Simulation summary

Formula & Space group & System & Theory & Remark & Result & lab value \\
\hline
In$_{2}$MoKF$_{6}$ & Fm$\bar{3}$m & - & LAK & - & maximum local spin moment 2.594 μB & - \\
antifluorite K2Se & Fm-3m & +3% biaxial strain in the (001) plane & PBEsol & - & mean atomic volume 38 Å³/atom & unstrained K2Se (Fm-3m): volume = 37.69 Å³/atom (diffraction) \\
ordered Ge$_{1.5}$Si$_{1.5}$N$_{4}$ & Pm & +0.75% biaxial strain in the (100) plane & PBEsol & - & a 7.804 Å; unit cell dimension b 3.018 Å; unit-cell parameter c 7.891 Å; ρ 4.270 g/cm³; mean nearest-neighbour (NN) spacing 1.768 Å; shortest bond length from Ge to its first coordination sphere 1.818 Å & - \\
PdPr2O4 & I4/mmm & - & r2SCAN & - & formation energy -2.8 eV per atom & - \\
marcasite-type FeSe2 & Pnnm & +3% uniaxial strain along [001] & mBJ & doubtful & calculated E$_{gap}$ 1.2 eV & unstrained FeSe2 (orthorhombic, Pnnm): band gap = 1.0 eV \\
ordered Ge$_{0.5}$Sn$_{2.5}$N$_{4}$ & Pm & +1.5% shear strain between [001] and [010] & PBE & - & mean nearest-neighbour (NN) spacing 1.996 Å; shortest bond length from Ge to its first coordination sphere 1.861 Å; largest Ge–ligand distance in the first coordination shell 1.970 Å & - \\
ordered Hf$_{0.4}$Zr$_{0.6}$O$_{2}$ & R$\bar{3}$m & - & SevenNet-0+D3(BJ) (machine-learned potential) & - & single-crystal elastic constant C44 132.8 GPa; ν (Hill average) 0.316; isotropic aggregate V$_{P}$ 6.792 km s⁻¹; S-wave velocity of the polycrystalline material 3.525 km s⁻¹; θ$_{D}$^el 528.1 K & - \\
AgZnCoF6 & P-31c & - & PBE+U & - & a 5.426 Å; unit-cell parameter c 9.022 Å & - \\
ordered Mg$_{0.5}$Hg$_{0.25}$Zn$_{0.25}$O & P4/mmm & +0.5% biaxial strain in the (100) plane & MACE-MPA-0 (machine-learned potential) & - & strain energy per atom 0.229 meV atom⁻¹; half-trace of the in-plane stress tensor (compression negative) 0.635 GPa & - \\
B2 HfCo & Pm-3m & - & MS2 & not the ground state & ⟨v$_{F}$⟩ 5.486 10⁵ m/s; spin polarization P close to the Fermi level 60.22 % & - \\
GaCuBr$_{4}$ & P2/m & - & r²SCAN+D3(BJ) & - & mean atomic volume 25 Å³/atom & - \\
SnO2 & P3121 & - & LDA & - & calculated minimum direct band gap 1.340 eV & SnO2 (rutile, P42/mnm): band gap = 3.5 eV \\
ordered MoSe$_{0.25}$Te$_{1.75}$ & P3m1 & +0.5% biaxial strain in the (0001) plane & rev-vdW-DF2 & - & harmonic mean of the directional hole effective masses 1.444 m₀; strain energy per atom 0.531 meV atom⁻¹; half-trace of the in-plane stress tensor (compression negative) 0.771 GPa & - \\
Ruddlesden-Popper Mn$_{2}$K$_{3}$F$_{7}$ & - & - & PBE+U & - & mean atomic volume 16 Å³/atom & - \\
zirconium germanate (ZrGeO$_{4}$) & Cmmm & - & PBE & - & calculated minimum direct band gap 1.300 eV & - \\
MnKP & P4/nmm & +3% biaxial strain in the (001) plane & LAK & not the ground state & DOS within ~0.2 eV of E$_{F}$ 0.485 states/eV per atom; spin polarization P close to the Fermi level 12.93 %; maximum local spin moment 3.261 μB & unstrained MnKP (P4/nmm): ordered moment = 3.96 μB (powder, for Mn, 12 K, neutron diffraction) \\
LiSbTe2 & R-3m & -1% biaxial strain in the (0001) plane & LAK & - & calculated E$_{gap}$ 0.9 eV & - \\
TiCdO$_{2}$Se & P4/mmm & - & PBEsol & - & formation energy -1.7 eV per atom & - \\
NbMo3C2N2 & Pm & -2.4% biaxial strain in the (010) plane, other dimensions held & LAK & - & calculated E$_{gap}$ 0.0 eV & - \\
ordered CdSn$_{0.5}$Ge$_{0.5}$O$_{3}$ & R3 & +1% biaxial strain in the (0001) plane & r2SCAN & - & average electron effective mass 0.16 m₀ & - \\
magnesium metasilicate perovskite & - & -0.75% uniaxial strain along [100] & HSE06@PBE & - & calculated E$_{gap}$ 7.9 eV & unstrained MgSiO3 (enstatite, Pbca): band gap = 8.8 eV (300 K, normal-incidence specular reflectance) \\
AlZnSc$_{2}$ & P4/mmm & - & SCAN & - & calculated E$_{gap}$ 0.0 eV & - \\
Ni$_{2}$PClBr$_{2}$ & - & freestanding sheet, -1.5% uniaxial strain in its plane, at right angles to a shortest lattice vector & PBEsol & doubtful & WF 5.5 eV & - \\
Gd5Ga6Al9 & R-3m & - & PBE+U & - & mean atomic volume 20 Å³/atom & - \\